Calculated properties

K2NaNi2O4 (potassium sodium nickel oxide) (C2/c, No. 15) was studied in PBE+U, where its volume equals 17.1 A^3/atom. Within rev-vdW-DF2, Ge2Ga2S5 (P-3m1, No. 164) is found to have a volume of 19.3 A^3/atom. Within non-SCC DFTB (tight binding), SiO2 (silica) (C2, No. 5) (-0.75% (001) biaxial strain) is found to have a volume of 16.1 A^3/atom. When unstrained SiO2 (P3221) is measured, the volume is 12.56 Å³/atom (diffraction). Within PET-MAD-S 1.6 (machine-learned potential), SnSi2O6 (C2) (-0.8% biaxial strain in the (001) plane) is found to have a volume of 14.1 A^3/atom.